Computed values

## ZrPdSi2 in P4/mmm
PET-OMat-S (machine-learned potential) results
remark: without LO-TO splitting
highest phonon wavenumber at q = 0 (without LO–TO splitting): 331 cm^-1

## SnSiO4 in Cmmm, -3% (001) biaxial strain, out-of-plane dimension fixed
r²SCAN results
remark: without LO-TO splitting
highest phonon wavenumber at q = 0 (without LO–TO splitting): 947 cm^-1

## FePI in Pmn21
GGA-PBEsol results
remark: without LO-TO splitting
highest phonon wavenumber at q = 0 (without LO–TO splitting): 397 cm^-1

## 4H-Ge in P63/mmc, -4.5% biaxial strain in the (0001) plane, other dimensions held
GGA-PBEsol results
remark: without LO-TO splitting
highest phonon wavenumber at q = 0 (without LO–TO splitting): 314 cm^-1
measured: unstrained Ge (diamond, Fd-3m): highest zone-centre phonon 300.7 cm⁻¹ (single crystal, 298 K, Raman scattering)

## cubic ReO3
r²SCAN results
remark: without LO-TO splitting
highest phonon wavenumber at q = 0 (without LO–TO splitting): 689 cm^-1

## LiInSi2O6 in Pmm2
MACE-MPA-0 (machine-learned potential) results
remark: without LO-TO splitting
highest phonon wavenumber at q = 0 (without LO–TO splitting): 875 cm^-1

## ScAlO3 in R32
MACE-MPA-0 (machine-learned potential) results
remark: without LO-TO splitting
highest phonon wavenumber at q = 0 (without LO–TO splitting): 654 cm^-1

## In2BP2As in Imm2
MACE-MPA-0 (machine-learned potential) results
remark: without LO-TO splitting
highest phonon wavenumber at q = 0 (without LO–TO splitting): 500 cm^-1

## Na2Cd3Te4 in P-43m, P = 1.5 GPa
GGA-PBEsol results
remark: without LO-TO splitting
highest phonon wavenumber at q = 0 (without LO–TO splitting): 241 cm^-1

## CdZnTe2 in P3m1
Stillinger-Weber (force field) results
remark: without LO-TO splitting
highest phonon wavenumber at q = 0 (without LO–TO splitting): 265 cm^-1

## Ca3AsBi in Pm-3m
PET-OMat-S (machine-learned potential) results
remark: without LO-TO splitting
highest phonon wavenumber at q = 0 (without LO–TO splitting): 294 cm^-1

## SrCd2P2 in P-3m1
SevenNet-0 (machine-learned potential) results
remark: without LO-TO splitting
highest phonon wavenumber at q = 0 (without LO–TO splitting): 241 cm^-1

## InAlAsP in Pm
GGA-PBE results
remark: without LO-TO splitting
highest phonon wavenumber at q = 0 (without LO–TO splitting): 394 cm^-1

## HfTaO4 in P21/c
SevenNet-0 (machine-learned potential) results
remark: without LO-TO splitting
highest phonon wavenumber at q = 0 (without LO–TO splitting): 561 cm^-1

## Li4AgCl5 in Immm
PET-OMat-S (machine-learned potential) results
remark: without LO-TO splitting
highest phonon wavenumber at q = 0 (without LO–TO splitting): 336 cm^-1

## InAl2P2As in Imm2, at the lattice parameters of GaAl2P2As
GGA-PBEsol results
remark: without LO-TO splitting
highest phonon wavenumber at q = 0 (without LO–TO splitting): 473 cm^-1

## MgBe2P2 in P-3m1
GGA-PBEsol results
remark: without LO-TO splitting
highest phonon wavenumber at q = 0 (without LO–TO splitting): 527 cm^-1

## NbSiC2 in P63mc
MACE-MPA-0 (machine-learned potential) results
remark: without LO-TO splitting
highest phonon wavenumber at q = 0 (without LO–TO splitting): 561 cm^-1

## AgO4I in I-42m, +2% biaxial strain in the (001) plane, other dimensions held
vdW-DF results
remark: without LO-TO splitting
highest phonon wavenumber at q = 0 (without LO–TO splitting): 647 cm^-1

## pyrite-type MgTe2 in Pa-3, +1.5% biaxial strain in the (111) plane, other dimensions held
DFT-LDA results
remark: without LO-TO splitting
highest phonon wavenumber at q = 0 (without LO–TO splitting): 226 cm^-1

## In2GaAlSe6 in P-6m2
SevenNet-l3i5 (machine-learned potential) results
remark: without LO-TO splitting
highest phonon wavenumber at q = 0 (without LO–TO splitting): 332 cm^-1

## tetragonal Pt2Si
GGA-PBE results
remark: without LO-TO splitting
highest phonon wavenumber at q = 0 (without LO–TO splitting): 331 cm^-1

## Pd2GeSi in Pmc21
MACE-MPA-0 (machine-learned potential) results
remark: without LO-TO splitting
highest phonon wavenumber at q = 0 (without LO–TO splitting): 298 cm^-1

## TiCo2Al in P4/mmm, -1.6% uniaxial strain along [001]
SevenNet-0 (machine-learned potential) results
remark: without LO-TO splitting
highest phonon wavenumber at q = 0 (without LO–TO splitting): 339 cm^-1

## Zn4Bi2S in P4/mmm
PBE+D3 results
remark: without LO-TO splitting
highest phonon wavenumber at q = 0 (without LO–TO splitting): 169 cm^-1

## B1 AlN, biaxially strained by -2% in the (001) plane
GGA-PBEsol results
remark: without LO-TO splitting
highest phonon wavenumber at q = 0 (without LO–TO splitting): 562 cm^-1
measured: AlN (F-43m): highest zone-centre phonon 646 cm⁻¹ (film, infrared spectroscopic ellipsometry)

## Ca2ZrTiO6 in P4/mmm
GGA-PBE results
remark: without LO-TO splitting
highest phonon wavenumber at q = 0 (without LO–TO splitting): 792 cm^-1

## SnSi9 in I-4, at the lattice parameters of GeSi9
SevenNet-0 (machine-learned potential) results
remark: without LO-TO splitting
highest phonon wavenumber at q = 0 (without LO–TO splitting): 435 cm^-1

## InBr3, sheet
PET-OMAD-S (machine-learned potential) results
remark: without LO-TO splitting
highest phonon wavenumber at q = 0 (without LO–TO splitting): 216 cm^-1

## GaTaO4 in Cmc21
SevenNet-l3i5 (machine-learned potential) results
remark: without LO-TO splitting
highest phonon wavenumber at q = 0 (without LO–TO splitting): 939 cm^-1

## NaLiBi2F12 in R-3m
SevenNet-0 (machine-learned potential) results
remark: without LO-TO splitting
highest phonon wavenumber at q = 0 (without LO–TO splitting): 552 cm^-1

## HfZrO4 in P-4m2, biaxially strained by -2% in the (001) plane
GGA-PBEsol results
remark: without LO-TO splitting
highest phonon wavenumber at q = 0 (without LO–TO splitting): 698 cm^-1